Calculated properties

* intermetallic Sc5RuPd4 in P4/mmm: r²SCAN unit-cell parameter a 3.261 Å, lattice parameter c 16.47 Å, density 7.123 g/cm3, mean nearest-neighbour (NN) spacing 2.816 Å
* intermetallic Rb2KAu3Bi2 in R-3m: HSE unit-cell parameter a 6.566 Å, lattice parameter c 22.37 Å, density 7.269 g/cm3, mean nearest-neighbour (NN) spacing 3.142 Å, min. Rb–1NN distance 3.591 Å, first-shell Rb bond distance (max.) 4.255 Å
* tetragonal zircon BiVO4 in I41/amd, uniaxially strained by +1.5% along [001]: HSE unit-cell parameter a 7.272 Å, lattice parameter c 6.516 Å, density 6.245 g/cm3, mean nearest-neighbour (NN) spacing 1.820 Å, min. V–1NN distance 1.707 Å, first-shell V bond distance (max.) 1.707 Å [measured: unstrained BiVO4 (I41/amd): a = 7.307, c = 6.466 Å; unstrained BiVO4 (dreyerite, I41/amd): density = 6.25 g/cm³ (X-ray)]
* Si2CN4 in Aea2: HSE unit-cell parameter a 5.485 Å, lattice parameter b 13.90 Å, lattice parameter c 4.858 Å, density 2.227 g/cm3, mean nearest-neighbour (NN) spacing 1.488 Å, min. N–1NN distance 1.198 Å [measured: a = 5.44, b = 13.58, c = 4.81 Å (powder, diffraction, on the paper's own axes)]
* CsClF2 in R-3m: r²SCAN unit-cell parameter a 5.016 Å, lattice parameter c 16.15 Å, density 2.922 g/cm3, mean nearest-neighbour (NN) spacing 2.152 Å
* intermetallic Pd2AgCu2In in P-6m2, under 16 GPa pressure: r²SCAN unit-cell parameter a 4.251 Å, lattice parameter c 5.321 Å, density 11.22 g/cm3, mean nearest-neighbour (NN) spacing 2.522 Å, min. In–1NN distance 2.454 Å, first-shell In bond distance (max.) 2.792 Å
* SnGe2SeTe2 in P-3m1, (11-20)-plane biaxial strain: +3%: r²SCAN unit-cell parameter a 4.305 Å, lattice parameter c 10.71 Å, density 5.920 g/cm3, mean nearest-neighbour (NN) spacing 2.965 Å, min. Te–1NN distance 3.020 Å, first-shell Te bond distance (max.) 3.219 Å
* SnS2 in R-3m, at 3 GPa: r²SCAN+D3(BJ) unit-cell parameter a 3.621 Å, lattice parameter c 50.54 Å, density 4.761 g/cm3, mean nearest-neighbour (NN) spacing 2.550 Å, min. S–1NN distance 2.550 Å, first-shell S bond distance (max.) 2.551 Å [measured: SnS2 (P-3m1) at ambient pressure: density = 4.49 g/cm³; SnS2 (rhombohedral R-3m) at ambient pressure: a = 3.64, c = 53 Å]